hybrid DFT (HSE06) run on hexagonal Ni3Sn [P63/mmc], +1.6% biaxial strain in the (0001) plane (remark: without LO-TO splitting) finished: highest optical phonon frequency at Γ = 265 cm⁻¹
SevenNet-l3i5 (machine-learned potential) run on tetragonal Gd2AsO2 [I4/mmm] (remark: without LO-TO splitting) finished: highest optical phonon frequency at Γ = 522 cm⁻¹
DFT (PBEsol) run on monoclinic Tl2HSBr [P21/m], +2% uniaxial strain along [100], other dimensions held (remark: without LO-TO splitting) finished: highest optical phonon frequency at Γ = 2486 cm⁻¹
DFT (PBEsol) run on hexagonal GaB2 [P6/mmm], on the lattice of AlB2 (remark: without LO-TO splitting) finished: highest optical phonon frequency at Γ = 963 cm⁻¹
DFT (PBEsol) run on orthorhombic AlWN3 [Ama2] (remark: without LO-TO splitting) finished: highest optical phonon frequency at Γ = 1152 cm⁻¹
DFT (PBEsol) run on TiAl3-type VPt3, +1.5% uniaxial strain along [110] (remark: without LO-TO splitting) finished: highest optical phonon frequency at Γ = 182 cm⁻¹
PBEsol+D3(BJ)-ATM run on Ta2O5 [Cmmm], +3% shear strain between [001] and [100] (remark: without LO-TO splitting) finished: highest optical phonon frequency at Γ = 861 cm⁻¹
DFT (r2SCAN) run on Li2Ga [Cmcm] (remark: without LO-TO splitting) finished: highest optical phonon frequency at Γ = 422 cm⁻¹
rVV10 run on triclinic PtSe2Cl6 [P-1] (remark: without LO-TO splitting) finished: highest optical phonon frequency at Γ = 361 cm⁻¹
PET-OMat-S (machine-learned potential) run on orthorhombic Mn2Fe3 [Fmmm] (remark: without LO-TO splitting) finished: highest optical phonon frequency at Γ = 296 cm⁻¹
MACE-MPA-0 (machine-learned potential) run on tetragonal SrPt2GaAl [I-4m2] (remark: without LO-TO splitting) finished: highest optical phonon frequency at Γ = 241 cm⁻¹
DFT (r2SCAN) run on trigonal Cd3Hg3Se5Te [P3m1], -1.5% biaxial strain in the (10-10) plane (remark: without LO-TO splitting) finished: highest optical phonon frequency at Γ = 191 cm⁻¹
MACE-MPA-0 (machine-learned potential) run on tetragonal Mg2YIr2 [I4/mmm], on the lattice of Mg2YFe2 (remark: without LO-TO splitting) finished: highest optical phonon frequency at Γ = 344 cm⁻¹
DFT (r2SCAN) run on rhombohedral Hf2Ti2Ru [R-3m], on the lattice of Ti2Nb2Ru (remark: without LO-TO splitting) finished: highest optical phonon frequency at Γ = 318 cm⁻¹
DFT (PBEsol) run on tetragonal SmIr2Sn2 [I4/mmm] (remark: without LO-TO splitting) finished: highest optical phonon frequency at Γ = 226 cm⁻¹
MACE-MPA-0 (machine-learned potential) run on cubic Ti3Cu [Fm-3m] (remark: without LO-TO splitting) finished: highest optical phonon frequency at Γ = 193 cm⁻¹
DFT (PBEsol) run on hexagonal CaCu2Au3 [P6/mmm] (remark: without LO-TO splitting) finished: highest optical phonon frequency at Γ = 238 cm⁻¹
DFT (PBEsol) run on tetragonal LaIrAl5 [P4/mmm] (remark: without LO-TO splitting) finished: highest optical phonon frequency at Γ = 366 cm⁻¹
PET-OMAD-S (machine-learned potential) run on cubic Sc2RuAl [Fm-3m] (remark: without LO-TO splitting) finished: highest optical phonon frequency at Γ = 316 cm⁻¹
DFT (PBEsol) run on post-perovskite magnesium metagermanate [Cmcm] (remark: without LO-TO splitting) finished: highest optical phonon frequency at Γ = 727 cm⁻¹; vs experiment: MgGeO3 (R-3): highest zone-centre phonon 719 cm⁻¹ (powder, 293 K, Raman spectroscopy)
HSE06+D3(BJ) run on rhombohedral LaBr2 (lanthanum dibromide) [R3m], +2.4% biaxial strain in the (0001) plane (remark: without LO-TO splitting) finished: highest optical phonon frequency at Γ = 183 cm⁻¹
DFT (r2SCAN) run on monoclinic Cd3ZnO4 [Pm], +1.8% shear strain between [001] and [010] (remark: without LO-TO splitting) finished: highest optical phonon frequency at Γ = 511 cm⁻¹
DFT (r2SCAN) run on cubic V3Te [Pm-3n] (remark: without LO-TO splitting) finished: highest optical phonon frequency at Γ = 291 cm⁻¹
PET-OMAD-S (machine-learned potential) run on orthorhombic Ti4Pt4Sn3Si [Amm2] (remark: without LO-TO splitting) finished: highest optical phonon frequency at Γ = 320 cm⁻¹
PET-OMat-S (machine-learned potential) run on YCuSe2 [Pnma] (remark: without LO-TO splitting) finished: highest optical phonon frequency at Γ = 239 cm⁻¹
DFT (r2SCAN) run on trigonal Sc2S [P-3m1] (remark: without LO-TO splitting) finished: highest optical phonon frequency at Γ = 335 cm⁻¹
DFT (PBEsol) run on rhombohedral NaGdSe2 [R-3m], -2.4% biaxial strain in the (0001) plane, other dimensions held (remark: without LO-TO splitting) finished: highest optical phonon frequency at Γ = 193 cm⁻¹
DFT (LDA) run on monoclinic Ge6S5Se [C2/m] (remark: without LO-TO splitting) finished: highest optical phonon frequency at Γ = 233 cm⁻¹
PET-OMAD-S (machine-learned potential) run on hexagonal ZnTe (zinc telluride) [P6422], +4.5% shear strain between [0001] and [1-100] (remark: without LO-TO splitting) finished: highest optical phonon frequency at Γ = 208 cm⁻¹; vs experiment: unstrained ZnTe (zinc blende, F-43m): highest zone-centre phonon 177 cm⁻¹ (single crystal, 300 K, off-resonance Raman)
DFT (PBEsol) run on orthorhombic SrLaAuSTe2 [Cmcm], +0.8% biaxial strain in the (001) plane (remark: without LO-TO splitting) finished: highest optical phonon frequency at Γ = 244 cm⁻¹
r²SCAN+D3(BJ) run on rhombohedral BiIn3S2Te4 [R3m] (remark: without LO-TO splitting) finished: highest optical phonon frequency at Γ = 232 cm⁻¹
hybrid DFT (HSE06) run on AlSb [P63/mmc] (remark: without LO-TO splitting) finished: highest optical phonon frequency at Γ = 296 cm⁻¹; vs experiment: AlSb (F-43m): highest zone-centre phonon 319 cm⁻¹ (infrared reststrahlen reflectivity)